With DFT-r2SCAN, we obtain for UPt2Si (Pnma) a modulus of rigidity of 46 GPa and an elastic modulus (E) of 126 GPa.
With r2SCAN+D4, we obtain for Cu2MoSe4 (I-42m) a modulus of rigidity of 19 GPa and an elastic modulus (E) of 46 GPa.
With DFT-r2SCAN, we obtain for α-MgAgSb an E_form of -0.27 eV/atom.
With DFT-r2SCAN, we obtain for MgAg7Zn4 (P-1) a bulk modulus K of 97 GPa.
With r2SCAN+rVV10, we obtain for HoBiSe3 (Pnma) a bulk modulus K of 44 GPa.
Calculations on cubic VFeSb with DFT-r2SCAN yield a magnetic moment of 0.00 Bohr magnetons per atom.
Calculations on the (100) surface of In7VSe20 (P1) with r2SCAN+rVV10 yield a surface energy γ of 0.23 J m-2.
With r2SCAN+rVV10, we obtain for ScTeSe (P-1) a magnetic moment of 0.00 Bohr magnetons per atom.
With DFT-r2SCAN, we obtain for PaMnSi (Pnma) a volume per atom of 18.0 Å³ per atom.
With DFT-r2SCAN, we obtain for YIrO4 (P2/c) a maximum atomic magnetic moment μ_max of 0.72 Bohr magnetons, a μ0M of 0.00 T, a magnitude of the spin polarisation P at the Fermi energy of 0.00 % and an energy change from FM to the most stable non-FM ordering of -25 meV per magnetic atom.
Calculations on a neutral O vacancy in Ca2BiO2(PO4) (Cmc21) (oxygen chemical potential at its upper limit) with DFT-r2SCAN yield a formation energy E_f of 4.31 eV.
Calculations on CrZr24W7N48 (Cm) with DFT-r2SCAN yield a crystallographic density Dx of 7.01 g/cm^3 and a cohesive energy of the solid of 6.73 eV/atom.
With DFT-r2SCAN, we obtain for FePt5 (Cmmm) a bulk modulus K of 253 GPa.
With r2SCAN+rVV10, we obtain for La2Au3Sb (Pmm2) an E_form of -0.94 eV/atom.
With DFT-r2SCAN, we obtain for Al7Ta16AsO48 (Fmmm) (no spin) a volume per atom of 10.8 Å³ per atom.
Calculations on NdMn3V4O12 (Im-3) with DFT-r2SCAN yield a crystallographic density Dx of 5.69 g/cm^3, an E_hull (compound itself excluded from the hull) of 18 meV/atom and a density of states at the Fermi level of 0.39 per eV per atom.
With DFT-r2SCAN, we obtain for Mg3BeS4 (I-42m) an E_form of -1.51 eV/atom.
Calculations on a substitutional Ag impurity at the Al site in Al4C2SeS (I-4) with the study of a defect (r2SCAN, along one configuration coordinate) yield a full width at half maximum of the defect emission at room temperature of 0.31 eV and a Huang-Rhys factor of the defect of 5.7.
Calculations on AgCuMg28Al2O32 (Cmmm) with r2SCANh yield a magnetic moment of 0.00 Bohr magnetons per atom.
Calculations on CdZn4Se4S (Imm2) with DFT-HSE06 yield a calculated minimum direct band gap of 2.36 eV and a calculated fundamental gap including spin–orbit effects of 2.24 eV.
With PBE0, we obtain for Lu2Mo3O12 (Pbcn) a bandgap calculated with the PBE0 hybrid functional of 6.26 eV.
Calculations on KBiSe2 (R-3m) with DFT-HSE06 yield a calculated band gap Eg of 1.71 eV. As measured, KBiSe2 (R-3m) has an optical gap of 1.09 eV (at room temperature, by diffuse reflectance, on a powder).
Calculations on CaZn4O5 (P3m1) with DFT-HSE06 yield a calculated band gap Eg of 2.03 eV.
With r2SCAN, with faces that a learned potential relaxed and DFT didn't, we obtain for ilmenite-type NiMnO3 (R-3) an E_f (5 nm NP, from slabs relaxed by MLIP, not DFT) of -1.630 eV/atom.